cubic Na2O (sodium oxide) in Fm-3m, -2% uniaxial deformation along [001] by GW (G0W0@PBE) -> calculated VBM–CBM gap 3.72 eV
magnesite (magnesium carbonate) in R-3c by HSE06@PBE -> calculated VBM–CBM gap 7.17 eV
zinc-blende indium phosphide, at 3 GPa by GW (G0W0@LDA) -> calculated VBM–CBM gap 1.49 eV; vs expt.: InP (sphalerite, F-43m) at ambient pressure: band gap = 1.35 eV (at Γ)
trigonal ordered Ge0.25Si0.75 in P3m1, -1.5% uniaxial deformation along [0001] by GW (G0W0@PBE) -> calculated VBM–CBM gap 0.77 eV
rock-salt lithium chloride in Fm-3m, at 6 GPa by PBEsol -> calculated VBM–CBM gap 6.67 eV; vs expt.: LiCl (NaCl structure, Fm-3m) at ambient pressure: band gap = 9.3 eV
tetragonal ordered In0.75Al0.25As in P-4m2, same cell size and shape as In3AlP4 by HSE06@PBE -> calculated VBM–CBM gap 1.49 eV
rhombohedral InAlO3 in R3m, (0001)-plane biaxial strain: +2.4%, cell clamped out of plane by PBE -> calculated VBM–CBM gap 1.67 eV
rock-salt calcium telluride in Fm-3m, at 1.5 GPa by GW (G0W0@PBE) -> calculated VBM–CBM gap 2.61 eV; vs expt.: CaTe (Fm-3m) at ambient pressure: optical gap = 4.1 eV
rhombohedral ordered In0.5Al0.5N in R3m by HSE06@PBE -> calculated VBM–CBM gap 1.93 eV; vs expt.: In0.5Al0.5N (alloy, wurtzite, P63mc): optical gap = 2.56 eV (film, sputtered on sapphire, degenerate n-type 10^20-10^21 cm-3, Burstein-Moss shifted)
zinc-blende InSb in F-43m by PBE+D3(BJ) -> calculated VBM–CBM gap 0.00 eV; vs expt.: band gap = 0.24 eV (zinc blende)
alpha-tin in Fd-3m, at 6 GPa by PBE -> calculated VBM–CBM gap 0.00 eV; vs expt.: Sn (α, Fd-3m) at ambient pressure: band gap = 0.0 eV (0 K)
delafossite CuGaO2 in R-3m by r²SCANh -> calculated VBM–CBM gap 2.12 eV; vs expt.: band gap = 2.55 eV (powder, optical absorption)
sphalerite zinc telluride, at 0.5 GPa by PBEsol -> calculated VBM–CBM gap 1.31 eV; vs expt.: ZnTe (F-43m) at ambient pressure: band gap = 2.39 eV (2 K)
tetragonal ordered In0.75Al0.25P in P-4m2 by HSE06@PBE -> calculated VBM–CBM gap 1.89 eV; vs expt.: In0.75Al0.25P (alloy, P63mc): band gap = 2.05 eV (nanostructure, 300 K, cathodoluminescence)
marcasite-type RuP2 in Pnnm by r2SCAN -> calculated VBM–CBM gap 0.63 eV; vs expt.: optical gap = 0.8 eV (300 K, direct)
half-Heusler YNiSb, at 1.5 GPa by GW (G0W0@PBE) -> calculated VBM–CBM gap 0.89 eV